First-principles data

1. Ag3Ni5 (Fmmm, orthorhombic): r2SCAN mean atomic volume 13 A^3/atom
2. ordered ZrTa0.5Nb0.5Ge (Immm, orthorhombic), (001)-plane biaxial strain: +2.4%: PET-OMAD-S (machine-learned potential) strain energy per atom 16.34 meV atom⁻¹, mean in-plane stress (negative in compression) 5.776 GPa
3. ZnZr4In5 (P4/mmm): PBEsol formation enthalpy -0.3 eV atom⁻¹
4. Rh3Zn (Imm2): rMS-RPBEl density of states within about 0.2 eV of the Fermi energy 0.653 states/eV per atom, average vF 4.356 10⁵ m/s
5. ordered CdSnP0.5Sb1.5 (C2, monoclinic): CAM-B3LYP calculated direct band gap 2.296 eV
6. InAlS3 (R3m, rhombohedral): RPA@r²SCAN formation enthalpy -1.1 eV atom⁻¹
7. Ti3MnPd4 (P4/mmm), -1.6% biaxial strain in the (001) plane: PET-OMat-S (machine-learned potential) strain energy per atom 2.851 meV atom⁻¹, mean in-plane stress (negative in compression) -1.796 GPa
8. Al2NbMo3N2 (P3m1, trigonal): PET-MAD-S 1.6 (machine-learned potential) lowest zone-centre optic mode frequency (negative when imaginary) 69.38 1/cm
9. HgAsSb (P3m1, trigonal), (0001) plane strained biaxially by +2%, remaining dimensions unchanged: mBEEF mean in-plane stress (negative in compression) 0.760 GPa
10. AlPd3Mn2 (P4mm, tetragonal): PBEsol formation enthalpy -0.3 eV atom⁻¹
11. C10H2I2O2S2 (P21/c), at 6 GPa: rVV10 hole eff. mass (directional harmonic avg.) 0.940 m_0
12. ordered chalcopyrite zinc tin phosphide: HSE06 cell parameter a 5.666 angstrom, unit-cell edge length c 11.34 angstrom, volumetric mass density 4.490 g/cm3, mean nearest-neighbour distance 2.427 angstrom, min. P–1NN distance 2.398 angstrom, longest P–neighbour distance in the first coordination sphere 2.512 angstrom [measured: a = 5.65, c = 11.3 Å (chalcopyrite, 298 K), density = 4.53 g/cm³ (chalcopyrite, from lattice constants)]
13. Mn3WTi2 (P4/mmm, tetragonal): MACE-MPA-0 (machine-learned potential) incompressibility 224 GPa
14. ZnInCsF6 (P312, trigonal): HSE06 calculated bandgap energy 6.7 eV
15. Ni5Cr3 (Cmmm, orthorhombic): PBEsol (remark: doubtful) cell parameter a 6.957 angstrom, b lattice parameter 7.200 angstrom, unit-cell edge length c 3.436 angstrom, volumetric mass density 8.672 g/cm3, mean nearest-neighbour distance 2.439 angstrom
16. 2H-copper gallium oxide: r²SCAN0 calculated bandgap energy 3.4 eV [measured: CuGaO2 (delafossite): optical gap = 3.6 eV (direct absorption edge)]
17. ordered Sc0.6Ga0.4N (I-4m2, tetragonal): PBEsol me* 0.81 m_0
18. C28H24N2O4S4 (P-1): r²SCAN+rVV10 mean atomic volume 10 A^3/atom [measured: volume = 10.78 Å³/atom (296 K, diffraction)]
19. Sn2GeS6 (P-3m1, trigonal): rev-vdW-DF2 me* 0.49 m_0
20. FePt3 (I4/mmm), +1.5% biaxial strain in the (001) plane: LDA mean atomic volume 14 A^3/atom [measured: unstrained FePt3 (Pm-3m): volume = 14.42 Å³/atom (diffraction)]
21. La4In5S13 (Pbam): PBEsol elastic-constant Debye temperature TD 258.5 K
22. PdPtFe4 (F-43m, cubic), all spins aligned parallel: r2SCAN magnetic moment per atom 2.0 μB per atom
23. Al6P3AsSb2 (P3m1, trigonal): r2SCAN second-order elastic constant C13 36.70 GPa, second-order elastic constant C33 151.8 GPa, second-order elastic constant C44 36.81 GPa, Poisson's ratio (Voigt–Reuss–Hill average) 0.256, Vickers hardness HV from an empirical formula 6.423 GPa, polycrystalline longitudinal elastic wave velocity vl 6.224 km s⁻¹
24. In5GaAs3Sb3 (Pmm2, orthorhombic), ε_[100] = +1.2%, uniaxial: PET-OMat-S (machine-learned potential) strain energy per atom 0.831 meV atom⁻¹, axial stress under uniaxial loading (tensile positive) 0.694 GPa
25. InGa2Al3N6 (P3m1): GW (G0W0@PBE) calculated bandgap energy 2.3 eV
26. CdLi2SiTe4 (I-42m, tetragonal), ε_[001] = -1.5%, uniaxial: HSE06 cell parameter a 6.240 angstrom, unit-cell edge length c 12.44 angstrom, volumetric mass density 4.559 g/cm3, mean nearest-neighbour distance 2.611 angstrom, min. Li–1NN distance 2.714 angstrom, longest Li–neighbour distance in the first coordination sphere 2.714 angstrom
27. IrGe4 (P3121), -1% uniaxial strain along [11-20]: SevenNet-l3i5 (machine-learned potential) strain energy per atom 0.302 meV atom⁻¹, axial stress under uniaxial loading (tensile positive) -0.537 GPa
28. Hf7Pb2O16 (R-3, rhombohedral), +1.8% [1-100]/[0001] shear strain: HSE06 calculated bandgap energy 4.5 eV
29. Lu5Ru4In (P4/mmm): r²SCAN-L mean atomic volume 20 A^3/atom
30. TiMnCl6 (R-3, rhombohedral), +1.12% [11-20]/[0001] shear strain: r2SCAN magnetic moment per atom 0.6 μB per atom
31. Cs2TaBr4I2 (I4/mmm): r²SCAN-L (remark: doubtful: a missing or small moment may come from starting with too little spin, or none) density of states within about 0.2 eV of the Fermi energy 1.126 states/eV per atom
32. CsB3S5 (P1), -1.5% uniaxial strain along [100]: HSE06 mean atomic volume 24 A^3/atom